Computed values

| compound | space group | system | method | remark | result | experiment |
|---|---|---|---|---|---|---|
| WPt2 | #71 | -1.5% axial strain in the [100] direction | r2SCAN meta-GGA | - | a-axis length 2.729 Å; length of lattice vector b 3.988 Å; cell length c 8.304 Å; crystallographic density D_x 21.09 g/cm3; mean nearest-neighbour distance 2.716 Å; shortest center-to-vertex distance in the W coordination polyhedron 2.729 Å | - |
| Al2In2PAs3 | #12 | (001)-plane biaxial strain: +2.4% | DFT (PBEsol) | - | a-axis length 13.11 Å; length of lattice vector b 3.897 Å; cell length c 6.449 Å; crystallographic density D_x 5.512 g/cm3; mean nearest-neighbour distance 2.646 Å; shortest center-to-vertex distance in the As coordination polyhedron 2.677 Å | - |
| AlRhNiZn | #44 | - | DFT (PBEsol) | - | a-axis length 4.141 Å; length of lattice vector b 4.143 Å; cell length c 5.797 Å; crystallographic density D_x 8.480 g/cm3; mean nearest-neighbour distance 2.527 Å; average distance from Ni to its 8 nearest neighbors 2.528 Å | - |
| HfMoGe | #62 | - | r2SCAN meta-GGA | - | a-axis length 6.978 Å; length of lattice vector b 3.531 Å; cell length c 8.315 Å; crystallographic density D_x 11.25 g/cm3; mean nearest-neighbour distance 2.624 Å; shortest center-to-vertex distance in the Hf coordination polyhedron 2.753 Å | - |
| ScMnAsO | #129 | (001)-plane biaxial strain: +1% | r2SCAN meta-GGA | - | a-axis length 3.847 Å; cell length c 8.422 Å; crystallographic density D_x 5.084 g/cm3; mean nearest-neighbour distance 2.309 Å; shortest center-to-vertex distance in the As coordination polyhedron 2.493 Å; longest As bond length in the first coordination shell 2.493 Å | - |
| Sc2S3 | #12 | -2.25% axial strain in the [010] direction | r2SCAN meta-GGA | - | a-axis length 13.88 Å; length of lattice vector b 3.636 Å; cell length c 8.664 Å; crystallographic density D_x 2.928 g/cm3; mean nearest-neighbour distance 2.509 Å; shortest center-to-vertex distance in the Sc coordination polyhedron 2.446 Å | unstrained Sc2S3 (Fddd): density 2.897 g/cm³ (pycnometry) |
| K2BaMo2O8 | #166 | -2% axial strain in the [1-100] direction | r2SCAN meta-GGA | - | a-axis length 5.923 Å; cell length c 21.49 Å; crystallographic density D_x 4.027 g/cm3; mean nearest-neighbour distance 1.985 Å; shortest center-to-vertex distance in the K coordination polyhedron 2.696 Å; longest K bond length in the first coordination shell 3.134 Å | - |
| CdZn3Se3Te | #156 | +1.5% axial strain in the [11-20] direction | r2SCAN meta-GGA | - | a-axis length 4.134 Å; cell length c 13.77 Å; crystallographic density D_x 5.428 g/cm3; mean nearest-neighbour distance 2.514 Å; shortest center-to-vertex distance in the Cd coordination polyhedron 2.630 Å; longest Cd bond length in the first coordination shell 2.745 Å | - |
| trigonal Se | - | (11-20)-plane biaxial strain: +0.8% | r2SCAN+D3(BJ) | doubtful: two programs disagree under rev-vdW-DF2 | a-axis length 4.331 Å | unstrained Se (P3121): a = 4.364 Å (300 K) |
| SnSi3Ge4 | P3m1 | at 1 GPa | r2SCAN meta-GGA | - | a-axis length 3.995 Å; cell length c 13.19 Å; crystallographic density D_x 4.494 g/cm3; mean nearest-neighbour distance 2.430 Å; shortest center-to-vertex distance in the Si coordination polyhedron 2.400 Å; longest Si bond length in the first coordination shell 2.592 Å | - |
| YPd6Sb | #123 | - | r2SCAN meta-GGA | - | a-axis length 5.703 Å; cell length c 4.096 Å; crystallographic density D_x 10.58 g/cm3; mean nearest-neighbour distance 2.837 Å | - |
| SrGaN | P4/nmm | - | r2SCAN meta-GGA | - | a-axis length 3.806 Å; cell length c 7.743 Å; crystallographic density D_x 5.074 g/cm3; mean nearest-neighbour distance 2.099 Å; shortest center-to-vertex distance in the N coordination polyhedron 1.840 Å; longest N bond length in the first coordination shell 1.840 Å | - |
| stannite-type CuMn2InSe4 | #121 | (001)-plane biaxial strain: -0.75% | HSE06 hybrid DFT | - | a-axis length 5.823 Å; cell length c 11.89 Å; crystallographic density D_x 4.977 g/cm3; mean nearest-neighbour distance 2.499 Å; shortest center-to-vertex distance in the Mn coordination polyhedron 2.552 Å; longest Mn bond length in the first coordination shell 2.552 Å | unstrained CuMn2InSe4 (I-42m): a = 5.811, c = 11.574 Å (powder X-ray diffraction) |
| Y3GeC | #221 | - | r2SCAN meta-GGA | - | a-axis length 4.810 Å; crystallographic density D_x 5.243 g/cm3; mean nearest-neighbour distance 2.604 Å; average distance from Ge to its 12 nearest neighbors 3.401 Å | - |
| ZnC4H4SeS3 | #1 | - | DFT (PBEsol) | - | a-axis length 5.740 Å; length of lattice vector b 5.913 Å; crystallographic density D_x 2.225 g/cm3; mean nearest-neighbour distance 1.449 Å; shortest center-to-vertex distance in the Zn coordination polyhedron 2.310 Å; longest Zn bond length in the first coordination shell 2.427 Å | - |
| NbB4 | #12 | - | r2SCAN meta-GGA | - | a-axis length 5.947 Å; length of lattice vector b 5.881 Å; cell length c 3.028 Å; crystallographic density D_x 4.960 g/cm3; mean nearest-neighbour distance 1.905 Å; average distance from Nb to its 12 nearest neighbors 2.340 Å | - |